HSE06 hybrid DFT gives Ga2GeS (space group I-42d) (at 4 GPa) a calculated minimum vertical band gap of 1.863 eV.

HISS gives CGe<sub>6</sub>Si (space group R3m, #160) a DOS within ~0.2 eV of E<sub>F</sub> of 0.038 states/eV per atom.

r2SCAN meta-GGA gives manganese aluminum (MnAl) (space group P4/mmm, #123) a DOS within ~0.2 eV of E<sub>F</sub> of 0.516 states/eV per atom, an average Fermi velocity of 5.447 10⁵ m/s, a spin polarization near the Fermi level of -40.95 % and a maximum site-projected spin moment of 3.306 μB. As measured, MnAl (τ, P4/mmm) has an ordered moment of 1.94 μB (for Mn).

DFT (PBEsol) predicts that Cl<sub>2</sub>HgO<sub>2</sub>Sn<sub>2</sub> (space group C2/m, #12) has an orientationally averaged electronic relative permittivity ε<sub>r</sub>,∞ of 5.633 and a directionally averaged long-wavelength refractive index of 2.373.

r2SCAN meta-GGA gives LaAuAs (space group P63/mmc) a ΔE<sub>f</sub> of -1.11 eV per atom.

mTASK predicts that Bi<sub>2</sub>O<sub>8</sub>ScY (space group P2, #3) (remark: doubtful) has a m<sub>e</sub>* of 0.51 m_e.

DFT (PBEsol) predicts that Sc3GeTe2 (space group Immm) has a V/N of 23.1 Å³ per atom.

DFT (PBEsol) gives Hf<sub>2</sub>N<sub>2</sub>Ta (space group R-3m, #166) a DOS within ~0.2 eV of E<sub>F</sub> of 0.362 states/eV per atom, an orientationally averaged unscreened plasma frequency of 4.927 eV, a basal-plane Drude plasma energy ħω_p of 4.036 eV, a c-axis unscreened plasma energy of 6.345 eV, a directionally averaged resistivity–mean free path product of 12.12 10⁻¹⁶ Ω m² and a ρλ perpendicular to the c-axis of 17.09 10⁻¹⁶ Ω m².

PBEsol+D3(BJ) gives germanium carbide (GeC) (space group P-6m2, #187) a V/N of 10.9 Å³ per atom.

HISS gives Al<sub>2</sub>Ga<sub>3</sub>N<sub>4</sub>P (space group R3m, #160) a V/N of 12.3 Å³ per atom.

r2SCAN+rVV10 predicts that Rh2Ga2Ge (space group P-3m1) has a calculated energy band gap of 0.00 eV.

r2SCAN+rVV10 gives Zr2PbGeS6Se2 (space group Cm) a hole conductivity effective mass (directional harmonic mean) of 0.437 m_e.

r2SCAN+rVV10 predicts that Hf<sub>3</sub>P<sub>4</sub>V (space group P3m1, #156) has a net magnetization of 0.20 Bohr magnetons per atom.

PET-OMAD-S (machine-learned potential) gives AsCa<sub>2</sub>HgN (space group P4/mmm, #123) a ΔE<sub>f</sub> of -0.69 eV per atom.

PET-OMat-S (machine-learned potential) predicts that Rh (space group P63/mmc) (-2% biaxial strain in the (0001) plane) has a V/N of 13.7 Å³ per atom. Experiment gives unstrained Rh (Fm-3m) a volume of 13.75 Å³/atom (diffraction).

HSE06 hybrid DFT gives Au4AgIn (space group C2/m) (-0.8% uniaxial strain along [001]) a calculated energy band gap of 0.00 eV.

HSE12 predicts that Ge<sub>2</sub>Si<sub>3</sub>Sn (space group P3m1, #156) has a calculated energy band gap of 0.58 eV.

HSE06 hybrid DFT predicts that As<sub>2</sub>Li<sub>2</sub>MgZn (space group P-4m2, #115) has a V/N of 18.5 Å³ per atom.

r2SCAN meta-GGA gives zinc tin diphosphide (ZnSnP<sub>2</sub>) (space group P-4m2, #115) (external pressure of 2 GPa) a change in cell volume of -2.510 %.

PET-OMAD-S+D3(BJ) (machine-learned potential) gives trigonal elemental selenium (space group P3<sub>1</sub>21, #152) (remark: doubtful: it relaxed to a cell whose proportions differ from the given one's by over 8%) a V/N of 22.4 Å³ per atom. In the lab, Se (P3121) shows a volume of 26.10 Å³/atom (diffraction).

DD-r2SCANH gives wurtzite BeSe (space group P63mc) (-1.5% biaxial strain in the (11-20) plane) a calculated minimum vertical band gap of 5.432 eV. In experiments on unstrained BeSe (zincblende, F-43m), the smallest direct gap is 5.5 eV (direct gap at zone centre).

DFT-LDA predicts that CdMgSSe (space group P3m1, #156) (+1% (0001) biaxial strain) has a V/N of 25.4 Å³ per atom.

OFR2 predicts that Ag<sub>2</sub>RuZr (space group P4/mmm, #123) (remark: doubtful: it includes the strain energy of another functional's geometry) has a ΔE<sub>f</sub> of -0.12 eV per atom.

RPA@r2SCAN gives ordered Sn<sub>0.2</sub>Si<sub>0.8</sub>C (space group P3m1, #156) a ΔE<sub>f</sub> of -0.04 eV per atom.